Calculated properties

## orthorhombic TiCoAs in Pnma, no. 62
DFT-r2SCAN results
mass per unit volume: 7.57 g/cm^3
cohesive energy per atom: 4.86 eV per atom
density of states at the Fermi energy: 0.19 per eV per atom

## orthorhombic cesium triborate in P2_12_12_1, no. 19
r2SCAN+rVV10 results
volume per atom: 13.0 Å³ per atom
observed: volume 13.35 Å³/atom (diffraction)